DFT results

1. Nb3TeBr7 [P3m1]: r²SCAN+rVV10 volume 27.3 A^3/atom
2. K2Pt3O4 [R-3m]: DFT-r2SCAN net spin moment 0.00 μB per atom
3. Th2B [R-3m]: DFT-r2SCAN spectral width of the hyperbolic region 0.00 eV, chroma C* 3, lightness L* 82, CIE a* 2, CIELAB b* 2, minimum plasma frequency over polarization directions 4.19 eV
4. K2TeSe3 [Pnma]: r²SCAN+rVV10 density 3.61 g/cm³, energy relative to the most stable decomposition products 62 meV per atom, cohesion energy 2.85 eV per atom
5. BaY2Si2O7F2 [P-1]: r²SCAN+rVV10 volume 13.2 A^3/atom; vs measured: volume = 13.37 Å³/atom (293 K, diffraction)
6. KTaN2 [I-42d], temperature: 300, bands: hse06, carriers: holes, doping: 19: r²SCAN's bands fitted to HSE06's (with spin-orbit coupling) input bandgap (HSE06+SOC) 3.65 eV
7. TaW4 [I4/m]: DFT-r2SCAN ΔH_f -0.08 eV per atom
8. plumbous oxide [P4/nmm]: DFT-HSE06 calculated band gap E_g 2.04 eV; vs measured: band gap = 1.9 eV (litharge (α, tetragonal))